Ge2Sn2S5Se3 in P3m1, no. 156, pressurized to 2 GPa
functional: rev-vdW-DF2
average volume per atom: 21.4 Å³ per atom

Sc2GeO5 in C2/c, no. 15, [010] axis strained uniaxially by -2%
functional: SG4
average volume per atom: 12.5 Å³ per atom
expt.: unstrained Sc2GeO5 (C2/c): volume = 12.69 Å³/atom (diffraction)

GeH3Cl in Cmc21, no. 36
functional: r2SCAN+D3(BJ)
average volume per atom: 15.9 Å³ per atom

C2CuN2Se2 in C2/m, no. 12, pressurized to 0.5 GPa
functional: rVV10
average volume per atom: 17.8 Å³ per atom